We ran rev-vdW-DF2 on rhombohedral chromium tribromide and found that its volume is 26.4 Å³/atom. In the lab, it shows a volume of 25.74 Å³/atom (diffraction).